According to a photovoltaic cell's simulation (drift-diffusion, with HSE06's gap and AMSET on r2SCAN's bands), LaSiTe₃ (P2₁/c) has an optical-to-electrical conversion efficiency under 520 nm laser irradiation of 48.8 %, a fill factor under 520 nm laser illumination of 86 %, a short-circuit responsivity under a 520 nm laser of 412 mA/W and an open-circuit voltage under 520 nm laser illumination of 1.39 V.

At the DFT (r2SCAN) level, K2SiAs2 (Ibam) shows a ΔH_f of -0.6 eV/atom.

According to G0W0@r2SCAN (with r2SCAN's spin-orbit coupling added), YScO3 (Pnma) has a theoretical lowest direct energy gap at the G0W0 level including spin–orbit interaction of 7.15 eV and a theoretical direct QP gap minus fundamental QP gap (G_0W_0, SOC included) of 0.04 eV.

At the DFT (r2SCAN) level, LaPdCuSi₂ (I4̄m2) shows a modulus of rigidity (G) of 65 GPa and a Young's modulus of 165 GPa.

According to hybrid DFT (HSE06), ordered Ga₁.₅Al₀.₅O₃ (R3̄) has a theoretical VBM–CBM gap of 5.3 eV. Measurements on Ga1.5Al0.5O3 (alloy, monoclinic beta, C2/m) find a band gap of 5.15 eV (film, XPS energy loss onset).

According to DFT (PBEsol), the A15 Ti₃Ir (111) surface (Pm3̄n) has a WF of 3.6 eV.

At the G0W0@r2SCAN level, ilmenite-type magnesium metastannate (R3̄) shows a theoretical difference between the direct and fundamental G0W0 band gaps without excitonic effects of 0.22 eV.

According to DFT (r2SCAN), post-perovskite calcium iridate has a volume per atom of 11 A^3/atom. In experiments on it, the volume is 11.34 Å³/atom (diffraction).

According to DFT (r2SCAN), Ta2V3B6 (Cmmm) has a ΔH_f of -0.8 eV/atom.

At the derived from diffusion Monte Carlo on cohesion (with LDA's fixed nodes) and from the RPA on formation and cohesion (on r2SCAN's orbitals) level, LiSiBO4 (I-4) shows a RPA underbinding in the cohesive energy of 0.30 eV/atom.

According to DFT (r2SCAN), ordered Sr₀.₅Ca₀.₅P (P6̄2m) has a volume per atom of 26 A^3/atom.

At the DFT (r2SCAN) level, Zr2RuAl3 (P63/mmc) shows a ΔH_f of -0.7 eV/atom.

At the DFT (r2SCAN) level, SrCaYRuO6 (P21) shows a largest atomic magnetic moment of 1.60 Bohr magnetons, a magnetization of 0.00 T and an energetic preference for ferromagnetism over the lowest-lying alternative ordering of -29 meV per magnetic atom.

At the hybrid DFT (HSE06) level, SiAs₄Te₇ (P3̄m1) shows a theoretical smallest direct band-gap energy E_g,dir of 0.37 eV.

According to r2SCAN+rVV10, cubic cesium strontium chloride has a modulus of rigidity (G) of 12 GPa and a Young's modulus of 31 GPa.

At the DFT (r2SCAN) level, HoFe₂Al (Pmma) (remark: 4f moments left out; the magnetic order is undecided) shows a net magnetic moment μ of 1.1 μ_B/atom.

At the the RPA on a second structure type (on r2SCAN's orbitals) level, half-Heusler YPdSb (F-43m) shows a relative energy ΔE of the PbFCl structure type (RPA) of 116 meV/atom and a magnitude of the RPA energy difference from the PbFCl-type phase of 116 meV/atom.

At the r2SCAN+rVV10 level, pyrochlore Y₂V₂O₇ shows a net magnetic moment μ of 0.2 μ_B/atom.

According to DFT (r2SCAN), Fe2CoB2 (P4/mbm) has a density of 7.38 g cm⁻³, a decomposition energy (negative if stable) of 25 meV/atom, an atomisation energy per atom of 5.51 eV/atom and a DOS at E_F of 0.51 per eV per atom.

At the DFT (r2SCAN) level, the (201) surface of Zn2Sn2AsP3 (C2) shows a surface energy γ of 0.8 J/m2.

According to PBEsol+DMFT at 600 K with a fixed double counting, paramagnetic, MgCoGa (Imma) (double counting: fixed, bands: pbesol, kelvin: 600) has a DMFT-calculated electronic gap of the paramagnet of 0.0 eV, an effective mass enhancement from dynamical mean-field theory of 1.90, an electronic specific heat coefficient γ per formula unit from dynamical mean-field theory of 15.5 mJ/(mol K²), a largest long-lived local moment of the paramagnet along a single axis from dynamical mean-field theory of 0.48 Bohr magnetons and a largest equal-time local moment along one axis in DMFT of 1.42 Bohr magnetons.

According to DFT (r2SCAN), Mn₅Co₆Ge (P3̄m1) has a density of 8.45 g cm⁻³, a decomposition energy (negative if stable) of 46 meV/atom, an atomisation energy per atom of 4.20 eV/atom and a DOS at E_F of 0.56 per eV per atom.

According to DFT (r2SCAN), the LaCo₉Si₄ (001) surface (I4/mcm) has a surface energy γ of 2.2 J/m2.

At the DFT (r2SCAN) level, the (101) surface of SrNbO3 (Pnma) shows a WF of 2.8 eV.